PrLaAl$_2$Si$_2$ (space group Imm2) was studied in LDA (VWN), where its calculated bandgap energy equals 0.00 eV. Within r2SCAN+rVV10, LaPdRuSn$_2$ (space group I$\bar{4}$m2) is found to have a calculated bandgap energy of 0.00 eV. Within DFT (LDA), NbW$_3$S$_6$Se$_2$ (space group P3m1) is found to have a calculated bandgap energy of 0.00 eV. MgCdZn$_4$O$_6$ (space group R3) was studied in MS2, where its calculated bandgap energy equals 0.97 eV. Si$_8$CGe$_7$ (space group Amm2) was studied in GFN1-xTB (tight binding), where its calculated bandgap energy equals 0.00 eV. Within HSE06@PBE, ZrSn$_4$S$_8$Se$_2$ (space group P3m1) (biaxially strained by +1% in the (0001) plane) is found to have a calculated bandgap energy of 1.50 eV. Sr$_2$TiSnO$_6$ (space group Fm$\bar{3}$m) was studied in optB88-vdW, where its calculated bandgap energy equals 3.20 eV. CdCuO$_2$ (space group R3m) (uniaxially strained by +1% along [0001], zero transverse strain) was studied in DFT-PBE, where its calculated bandgap energy equals 0.00 eV. Within PBE0, ScGe$_2$SbTe$_5$ (space group P3m1) is found to have a calculated bandgap energy of 1.28 eV. Within DFT-PBE, Ga$_4$P$_3$Bi (space group Amm2) is found to have a calculated bandgap energy of 0.00 eV. Within hybrid DFT (HSE06), TaOTe (space group Cmmm) is found to have a calculated bandgap energy of 0.00 eV. Within DFT-PBE, CdMg$_3$O$_4$ (space group P3m1) is found to have a calculated bandgap energy of 1.21 eV. ScNbO$_4$ (space group P$\bar{4}$m2) was studied in PW91, where its calculated bandgap energy equals 1.90 eV. Experiment gives ScNbO4 (monoclinic wolframite-type, P2/c) a band gap of 4.8 eV (powder, UV-vis diffuse reflectance). Within PBEsol+D3(BJ), MgCdZn$_2$S$_4$ (space group P3m1) ([0001] axis strained uniaxially by -3%) is found to have a calculated bandgap energy of 1.54 eV. BeCdSeS (space group Pmm2) was studied in HSE06@PBE, where its calculated bandgap energy equals 2.52 eV. KNbO3 (space group P4mm) (+2.25% biaxial strain in the (001) plane, other dimensions held) was studied in DFT (LDA), where its calculated bandgap energy equals 1.43 eV. TiRuP (space group P$\bar{6}$2m) was studied in DFT-PBE, where its calculated bandgap energy equals 0.00 eV. As measured, it has a band gap of 0 eV (a metal, no gap). HfZr$_3$ (space group P6$_3$/mmc) (biaxially strained by +1.6% in the (0001) plane) was studied in BLYP, where its calculated bandgap energy equals 0.00 eV. Within DFT-PBEsol, GeSi$_2$O$_6$ (space group C2) is found to have a calculated bandgap energy of 4.68 eV. YAl2N3 (space group P3m1) was studied in GW (G0W0@PBEsol), where its calculated bandgap energy equals 3.16 eV. Within DFT (r2SCAN), cubic perovskite CaHfO$_3$ (space group Pm$\bar{3}$m) is found to have a calculated bandgap energy of 4.28 eV. Li$_4$AgInSi$_2$ (space group R$\bar{3}$m) was studied in DFT-PBE, where its calculated bandgap energy equals 0.00 eV. Within r2SCANh, Sc3AlN4 (space group C2/m) (+2.25% shear strain between [100] and [010]) is found to have a calculated bandgap energy of 1.34 eV. Within DFT (LDA), GaB$_3$N$_2$As$_2$ (space group Pmm2) is found to have a calculated bandgap energy of 0.20 eV.